- MgCdSnSiO6 [R3, No. 146], v_Mg^{0} center, 70-atom supercell, referenced to the pure elements: WC (remark: doubtful: it includes the strain energy of another functional's geometry) defect formation enthalpy ΔHf 8.51 eV
- BaCaMoWO8 [I-4]: DFT (PBE) (remark: doubtful) hole effective mass mh* harmonically averaged over directions 2.555 m_0
- Cu2ZnSnSeS3 [P1, No. 1]: PET-OMAD-S+D3(BJ) (machine-learned potential) mean atomic volume 19.5 A^3/atom
- indium gallium aluminum arsenide InGaAlAs3 [Cm, No. 8], Pb_Ga center (site 2 of 2), 1 of 6 replaced: DFT-LDA a 15.18 Å, b-axis length 4.099 Å, lattice constant c 9.749 Å, avg. dopant–NN distance (4 neighbors) 2.719 Å, relative change in mean atomic volume 2.440 %
- VGeO4 [Cmmm, No. 65]: DFT (PBEsol) net magnetization 0.16 μB/atom
- Sr-Al compound SrAl4 [I4/mmm, No. 139], (100) facet, 4.5 Å thick film: RPBE electron work function 3.64 eV [experiment: SrAl4 (body-centred tetragonal, I4/mmm): work function = 3.05 eV (film, (001) face, UPS secondary electron cutoff)]
- tantalum vanadium carbide Ta2VC3 [I4/mmm, No. 139], Va_Ta^{0} center, 30-atom supercell: DFT (PBEsol) average DOS within approximately ±0.4 eV of the Fermi level 0.379 states/eV per atom
- Mo-Ag-Cu compound Mo2Ag2Cu [I4mm, No. 107]: DFT (PBE) a 2.697 Å, lattice constant c 21.43 Å
- LiBO2 (110) surface [I-42d, No. 122], 4.5 Å thick film: rSCAN E_vac − E_CBM 0.76 eV
- hafnium zirconium nitride Hf3Zr2N5 [Immm, No. 71], Zr_Hf^{0} center (site 2 of 2), 30-atom supercell: AM05 average DOS within approximately ±0.4 eV of the Fermi level 0.296 states/eV per atom
- WSSe, P substituting for Se in a sheet, 1 in 12: DFT (PBEsol) a 3.202 Å, distance between the outermost atomic planes 3.319 Å, avg. dopant–NN distance (3 neighbors) 2.443 Å, relative change in area per atom -0.361 %
- Al7GaTe4Se4 [R3m]: PET-OMat-S+D3(BJ) (machine-learned potential) bulk modulus B0 27 GPa
- aluminum magnesium zinc oxide Al4MgZnO8 [F-43m, No. 216]: rigid-ion Morse (force field) mean atomic volume 9.4 A^3/atom
- TaNb5As3P3 [Cm, No. 8], Si_As center (next to 4 Nb and 2 Ta), doped with 11.1% silicon: rev-vdW-DF2 average DOS within approximately ±0.4 eV of the Fermi level 0.297 states/eV per atom
- InAlAsSb [R3m], (11-20) surface, 4.3 Å film: DFT (PBEsol) E_surf 0.42 J/m²
- BiSbSeTe2, sheet: DFT (PBEsol) (remark: doubtful) valence band maximum below the vacuum level 5.00 eV
- palladium telluride PdTe2 [Pa-3, No. 205], (001) facet, 16.9 Å thick film: DFT (PBE) E_surf 0.23 J/m²
- Th2SiGe [Pmc21], (010) surface, 17.6 Å film: PET-MAD-S 1.6 (machine-learned potential) E_surf 1.45 J/m²
- tungsten molybdenum selenide W3MoSe8 [P-6m2, No. 187]: PBE+D3(BJ) a 3.277 Å, lattice constant c 25.51 Å
- magnesium zinc oxide Mg2Zn3O5 [R-3m, No. 166]: DFT (PBE) a 3.043 Å, lattice constant c 37.26 Å
- tungsten molybdenum sulfide WMoS4 [Cm, No. 8], 2D sheet, layer count 1: HSE06@PBE valence band maximum below the vacuum level 5.97 eV
- GeSi5 [Cmc2_1, No. 36]: r2SCAN meta-GGA a 3.855 Å, b-axis length 10.77 Å, lattice constant c 12.73 Å
- ruthenium boride Ru2B3 [P6_3/mmc, No. 194], (10-10) facet, 7.5 Å thick film: PET-MAD-S 1.6 (machine-learned potential) E_surf 2.86 J/m²
- V2CB, thin (110)-oriented layer, ~8 Å thick ({100} of the parent cubic lattice), outermost V replaced by Cr: DFT (PBEsol) electron work function 4.85 eV
- hafnium carbide HfC, thin (110)-oriented layer, approximately 14 Å thick, with Ta on the outermost Hf sites: revPBE electron work function 4.25 eV
- zirconium tin sulfide ZrSn4S10 [P-3m1, No. 164], Sn_i^{0} center, 45-atom supercell: PBE+D3(BJ) calculated widest gap in the density of states around EF 0.376 eV, calculated occupied-unoccupied gap 0.000 eV
- SrZnPF [P4/nmm, No. 129], S_P center, 1 of 8 replaced: DFT (PBE) calculated widest gap in the density of states around EF 0.893 eV, calculated occupied-unoccupied gap 0.000 eV
- Sr2HfTiO6 [I4/m]: LDA+U (remark: doubtful) hole effective mass mh* harmonically averaged over directions 2.040 m_0
- ruthenium cobalt silicide RuCoSi2 [P4/mmm, No. 123], (110) facet, 4.1 Å thick film: vdW-DF-cx average DOS within approximately ±0.2 eV of the Fermi level 0.730 states/eV per atom
- Ni-Ga compound Ni2Ga3 [P-3m1, No. 164], (0001) facet, 9.8 Å thick film: DFT (PBE) average DOS within approximately ±0.2 eV of the Fermi level 0.387 states/eV per atom
- Sc2Ge2Te5 [P-3m1], S substituting for Te (next to 6 Ge), 1 in 20: r2SCAN+rVV10 (remark: doubtful: the reference from which the result counts may be unsound) substitution energy -0.13 eV
- titanium silicide TiSi [Cmmm, No. 65], Hf_Ti center, 1 of 16 replaced: DFT (PBE) a 3.661 Å, b-axis length 4.245 Å, lattice constant c 3.815 Å, avg. dopant–NN distance (12 neighbors) 2.831 Å, relative change in mean atomic volume 1.488 %